Calculated properties

Within WC, ordered Ga0.5Al0.5N in #156 (P3m1 configuration, 17% heteroatomic pairs) (remark: doubtful: it includes the strain energy of another functional's geometry) is found to have a formation enthalpy of -1.0 eV per atom.

IrNi2Si6 in #164 was studied in SevenNet-0 (machine-learned potential), where its bulk modulus equals 162 GPa.

MgCdZn2O4 in P3m1 (+2% biaxial strain in the (11-20) plane) was studied in revPBE, where its theoretical band-gap energy equals 0.6 eV.

ScSbTe3 in #156 was studied in r2SCAN+SOC, where its harmonic average of the effective mass of holes over crystal directions equals 0.816 m₀.

A freestanding sheet of WVS4 (strained -3% along both in-plane axes) was studied in r2SCAN, where its work function Φ equals 5.9 eV.

HfTiV2O8 in P2 was studied in RPBE, where its atomic volume equals 12 Å^3/atom.

Within MACE-MPA-0 (machine-learned potential), PbSn3S4 in #166 is found to have a Voigt–Reuss–Hill shear modulus of 21.87 GPa, a polycrystalline Young's modulus (Hill) of 57.88 GPa, a C11 of 83.11 GPa, a C12 of 35.44 GPa, a C13 of 46.03 GPa and a C33 of 69.80 GPa.

Experiment gives unstrained Fe (Im-3m) an ordered moment of 2.2 μB (for Fe, neutron scattering). bcc elemental iron (+1.2% [001] uniaxial strain) was studied in LAK, where its D(E) averaged from about 0.2 eV below to about 0.2 eV above EF equals 0.594 states/eV per atom, its Fermi velocity averaged over the Fermi surface equals 5.153 10⁵ m/s, its spin polarisation near the Fermi level equals -65.39 % and its largest single-site spin moment (m_max) equals 2.664 Bohr magnetons.

Within PBEsol, RuGe in #216 is found to have a crystal density of 7.245 g/cc, a ⟨dNN⟩ of 2.347 Å, a unit-cell edge length a of 5.420 Å and a shortest Ru–X distance (X any atom) of 2.347 Å.

Within LDA, LaAgSb2 in #129 (remark: doubtful) is found to have a D(E) averaged from about 0.2 eV below to about 0.2 eV above EF of 0.242 states/eV per atom.

Experimentally, unstrained CuAlSe2 (chalcopyrite, I-42d) has a = 5.617, c = 10.92 Å (298 K) and a density of 4.7 g/cm³. chalcopyrite copper aluminum selenide (+3% (001) biaxial strain) was studied in PBEsol, where its unit-cell edge length a equals 5.728 Å, its unit-cell edge length c equals 10.61 Å, its crystal density equals 4.738 g/cc, its ⟨dNN⟩ equals 2.420 Å, its shortest Cu–X distance (X in the first shell) equals 2.419 Å and its distance from copper to the furthest atom in its first coordination sphere equals 2.419 Å.

Measurements on unstrained Y3Au3Sb4 (I-43d) find a density of 9.35 g/cm³ (directly measured density). Within r2SCAN, Y3Au3Sb4 in #220 (-1.2% (001) biaxial strain) is found to have a crystal density of 9.318 g/cc, a ⟨dNN⟩ of 2.840 Å, a shortest Sb–X distance (X in the first shell) of 2.763 Å, a distance from antimony to the furthest atom in its first coordination sphere of 2.783 Å and an εzz (z normal to the (001) plane) of 1.024 %.